First-principles data

Cu₂CdPbS₂Se₂ in Fmm2, No. 42 by DFT-LDA -> density of states within about 0.2 eV of the Fermi level 0.259 states/eV per atom
Al₇P₆Sb in R3m, No. 160 by r2SCAN meta-GGA -> density 2.717 g/cm³, mean distance to the nearest neighbour 2.387 Å, lattice constant a 3.939 Å, lattice constant c 67.77 Å, mean distance from the Al site to its 4 nearest neighbours 2.417 Å
Ca₂IrPtN₂ in Pmmm, No. 47 by DFT (PBEsol) -> longitudinal speed of sound in a polycrystal 4.895 km/s, transverse speed of sound in a polycrystal 2.643 km/s, elastic Debye temperature 346.2 K
TeSe₂ in C2, No. 5, ε_biax = -2.25% in the (010) plane, all other strains zero by HSE06+D3(BJ) -> theoretical band gap 1.06 eV
Hf3VP4 in P3m1, on the lattice of Hf3TiP4 by DFT (PBEsol) -> net moment 0.03 μB per atom
CsKNb2O6 in R3m by AM05 -> mean electron mass 1.46 electron masses
GaAs in P4₂/mnm, No. 136 by SCAN+rVV10 -> volume 23.8 Å³ per atom [measured: GaAs (F-43m): volume = 22.59 Å³/atom (diffraction)]
CuAlSe₂ in P4₂/m, No. 84 by r2SCAN meta-GGA -> lattice constant a 5.857 Å, lattice constant c 6.155 Å, density 3.909 g/cm³, mean distance to the nearest neighbour 2.306 Å, mean distance from Se to its 3 nearest neighbours 2.371 Å [measured: CuAlSe2 (chalcopyrite, I-42d): density = 4.7 g/cm³]
ordered Cd₀.₆Hg₀.₄Se in R3m, No. 160 by PET-OMat-S (machine-learned potential) -> volume 30.3 Å³ per atom
Ti₂ZnAl in I4/mmm, No. 139 by HSE06 hybrid DFT -> density of states within about 0.2 eV of the Fermi level 0.648 states/eV per atom, mean Fermi velocity 3.966 10⁵ m/s, shear modulus (Hill average) 49.43 GPa, Young's modulus (Hill average) 130.0 GPa, elastic constant C11 179.2 GPa, elastic constant C12 69.62 GPa
KInC₂O₆ in R3̄, No. 148, +1.6% (0001) biaxial strain by r2SCAN+D3(BJ)-ATM -> lowest optical phonon at the zone centre (negative if imaginary) 111.2 cm⁻¹, mean electronic relative permittivity 2.635, long-wavelength refractive index (mean over directions) 1.623, birefringence (extraordinary less ordinary index) -0.231
Li₂LuO₆Cl in R3̄, No. 148, under 8 GPa by DFT (PBEsol) -> theoretical band gap 1.85 eV
Sr2Cu2MgO2S2 in I4/mmm by r2SCAN meta-GGA (remark: doubtful) -> hole mass (harmonic mean over directions) 0.909 m_e
MgCdGe2As4 in I-4, at 1 GPa by r2SCAN meta-GGA -> volume 24.5 Å³ per atom
Ca6SeS5 in P-62m by DFT-LDA -> volume 22.4 Å³ per atom
Fr₄Ag₃AuS₄ in C2/m, No. 12 by r2SCAN meta-GGA -> hole mass (harmonic mean over directions) 1.111 m_e, highest zone-centre vibration of the computed cell 323.8 cm⁻¹, energy of mixing from FrAgS and FrAuS in the Cmcm structure -0.954 meV/atom
V₂MnFeRu₄ in I4/mmm, No. 139 by DFT (PBEsol) (remark: without LO-TO splitting) -> top optical phonon 286 cm⁻¹
WC-type RuB by DFT (PBEsol) -> resistivity at 300 K 6.2 μΩ cm
ordered In₀.₂₅Al₀.₇₅P₀.₅Sb₀.₅ in Cmm2, No. 35 by HSE06 hybrid DFT -> energy of formation -0.38 eV per atom
Mg₄CoNiO₆ in C2/m, No. 12 by r2SCAN+rVV10 -> theoretical band gap 1.41 eV
ordered In₀.₅Al₀.₅P₀.₅As₀.₅ in Pmm2, No. 25 by LAK -> energy of formation -0.54 eV per atom
Ni₂Ga₂Sn in P3̄m1, No. 164 by r2SCAN+rVV10 -> theoretical band gap 0.00 eV
Y6MoO12 in R-3, +4.5% shear strain between [11-20] and [1-100] by r2SCAN meta-GGA -> energy relative to the unstrained cell 5.218 meV/atom, shear stress 2.765 GPa
Cu2ZnSiS4 in Pmn21 by PET-MAD-S 1.6 (machine-learned potential) -> volume 17.9 Å³ per atom [measured: volume = 18.26 Å³/atom (296 K, diffraction)]
Zr₃S₃Se₂Te in P3m1, No. 156, -2.4% (0001) biaxial strain by HSE06+D3(BJ) -> density of states within about 0.2 eV of the Fermi level 0.151 states/eV per atom, energy relative to the unstrained cell 10.48 meV/atom, mean in-plane stress, positive in tension -3.327 GPa
TaW5 in Cmmm, at 1.5 GPa by r2SCAN meta-GGA -> theoretical band gap 0.00 eV
scheelite-type HfGeO₄, +1.2% (001) biaxial strain by r2SCAN meta-GGA -> energy relative to the unstrained cell 4.585 meV/atom, mean in-plane stress, positive in tension 5.830 GPa
NaLuS₂ in R3̄m, No. 166, +1.5% (0001) biaxial strain by DFT (PBEsol) -> volume 21.5 Å³ per atom [measured: unstrained NaLuS2 (R-3m): volume = 21.69 Å³/atom (300 K, diffraction)]
Ca₂Cd₂AsS₂Cl in Imm2, No. 44 by DFT (PBEsol) -> volume 23.4 Å³ per atom
TiPdRhGa in I4̄m2, No. 119 by DFT (PBEsol) -> bulk modulus 200 GPa
ordered In₀.₇₅Al₀.₂₅As₀.₂₅P₀.₇₅ in Pmm2, No. 25 by HSE06 hybrid DFT (remark: without LO-TO splitting) -> top optical phonon 406 cm⁻¹
FrCsRhF₅ in Pmmm, No. 47 by r2SCAN meta-GGA -> highest zone-centre vibration of the computed cell 512.1 cm⁻¹